Mg2EuAs2 (P-3m1), -1% biaxial strain in the (0001) plane by r2SCAN => total magnetic moment per atom 1.40 Bohr magnetons per atom
rhombohedral Co₃GaSc₂ (No. 166), +0.5% uniaxial strain along [1-100] by r2SCAN+rVV10 => mean density of states in a window of roughly ±0.2 eV centred on EF 1.120 states/eV per atom, E_strained − E_unstrained 0.198 meV per atom, tension-positive uniaxial stress 0.952 GPa
rhombohedral BiBrCaMg (No. 166) by rVV10 (remark: without LO-TO splitting) => ω_max(Γ) 234 cm^-1
tetragonal LiO (dilithium peroxide) (No. 136), at 12 GPa by r2SCAN-L => average volume per atom 7.7 Å³ per atom; vs lab value: LiO (P63/mmc) at ambient pressure: volume = 8.47 Å³/atom (diffraction)
orthorhombic Al₃GaMo₄Zr₄ (No. 38), +2.4% biaxial strain in the (001) plane by PET-OMat-S (machine-learned potential) => E_strained − E_unstrained 16.68 meV per atom, average in-plane stress (tensile positive) 5.835 GPa
monoclinic AsGa₂Lu₂P₂Sb (No. 3), on the lattice of In2Ga2P2SbAs by HSE06 => theoretical bandgap energy 0.93 eV
orthorhombic CaCuLaNi (No. 38), -4.5% uniaxial strain along [001] by HSE06 => mean density of states in a window of roughly ±0.2 eV centred on EF 0.579 states/eV per atom, average electron speed at the Fermi level 4.102 10⁵ m/s, E_strained − E_unstrained 4.583 meV per atom, tension-positive uniaxial stress -1.582 GPa
rhombohedral SrTiO₃ (strontium titanium trioxide) (No. 148), +3% biaxial strain in the (10-10) plane by PBEsol => static εr 19.5; vs lab value: unstrained SrTiO3 (cubic, Pm-3m): static permittivity = 310
hexagonal N₂OSnTi₄ (No. 187) by WC => mean density of states in a window of roughly ±0.2 eV centred on EF 0.536 states/eV per atom
trigonal Pd₃Si₂ (No. 164) by WC => mean density of states in a window of roughly ±0.2 eV centred on EF 0.504 states/eV per atom
SiF4 (I-43m) by LDA => theoretical lowest direct band-gap energy E_dir 8.644 eV
monoclinic CaIn₃Sc₂ (No. 10) by PET-OMAD-S (machine-learned potential) => highest phonon frequency at q = 0 for the cell used in the calculation 226.8 cm^-1
cubic TiSiO₄ (titanium orthosilicate) (No. 216), +3% biaxial strain in the (001) plane by PBEsol (remark: without LO-TO splitting) => ω_max(Γ) 1047 cm^-1
MgAgCl3 (P-31m), +2.4% biaxial strain in the (11-20) plane, other dimensions held by r2SCAN => mean nearest-neighbour (NN) spacing 2.513 angstrom, smallest first-neighbour distance of chlorine 2.508 angstrom, maximum first-shell Cl–neighbour separation r_max 2.550 angstrom
rhombohedral BiGeK (No. 160), on the lattice of KGeSb by SG4 (remark: doubtful: the gap is so narrow that the bands may be crossed or inverted) => theoretical lowest direct band-gap energy E_dir 0.033 eV
TaPt (Cmcm), -3% biaxial strain in the (010) plane by PBEsol => lowest zone-center optical phonon frequency (negative if imaginary) 84.45 cm^-1
monoclinic Cu₃Ga₂O₆Sc (No. 12) by HSE06 (remark: doubtful: it includes the strain energy of another functional's geometry) => alloy formation enthalpy from the R3̄m parent compounds ScCuO₂ and GaCuO₂ 25.41 meV per atom
GeS (P3m1), +2% biaxial strain in the (0001) plane by r2SCAN+rVV10 => lowest zone-center optical phonon frequency (negative if imaginary) 234.2 cm^-1
rhombohedral BaRh₂Sn (No. 166), -1.5% uniaxial strain along [0001] by PET-OMAD-S (machine-learned potential) => lowest zone-center optical phonon frequency (negative if imaginary) 65.72 cm^-1
rhombohedral AsFeInN (No. 160) by TASK => mean density of states in a window of roughly ±0.2 eV centred on EF 0.474 states/eV per atom, maximum local spin moment 3.526 μB
tetragonal AgCl₂Rb (No. 129) by r2SCAN => electron effective mass 0.38 m_e
Fe4Pd3Pt (C222) by r2SCAN => E_form -0.14 eV/atom
tetragonal La₃SnZn₂ (No. 123) by SCAN (remark: doubtful: it includes the strain energy of another functional's geometry) => E_form -0.51 eV/atom
Mg2AsP3 (C2) by LDA => average volume per atom 21.5 Å³ per atom
tetragonal Ge₅Sn₃ (No. 115) by PBEsol => mean density of states in a window of roughly ±0.2 eV centred on EF 0.118 states/eV per atom
tetragonal AuBaSiZn₂ (No. 107) by PET-OMat-S (machine-learned potential) => lowest zone-center optical phonon frequency (negative if imaginary) 80.69 cm^-1
tetragonal MgGa₂Se₄ (magnesium gallium selenide) (No. 111) by LDA => electron effective mass 0.15 m_e
rocksalt burnt lime (No. 225), -1% biaxial strain in the (110) plane by PBEsol0 (remark: without LO-TO splitting) => ω_max(Γ) 319 cm^-1; vs lab value: unstrained CaO (Fm-3m): highest zone-centre phonon = 311 cm⁻¹
rhombohedral AsCuGeS (No. 160) by r2SCAN (remark: without LO-TO splitting) => ω_max(Γ) 379 cm^-1
tetragonal Co₂GaY₃ (No. 123), -2.25% biaxial strain in the (001) plane, other dimensions held by PBEsol => lowest zone-center optical phonon frequency (negative if imaginary) 71.68 cm^-1
chalcopyrite CdSb₂Si by PET-OMat-S (machine-learned potential) => lowest zone-center optical phonon frequency (negative if imaginary) 26.10 cm^-1, average lattice thermal conductivity at room temperature 3.629 W m-1 K-1, phonon thermal conductivity perpendicular to the c-axis at room temperature 3.799 W m-1 K-1, lattice thermal conductivity κL along c at room temperature 3.290 W m-1 K-1, direction-averaged lattice contribution to the thermal conductivity at room temperature with every element isotopically pure 3.684 W m-1 K-1
BaO (P63/mmc) by vdW-DF2 => average volume per atom 26.6 Å³ per atom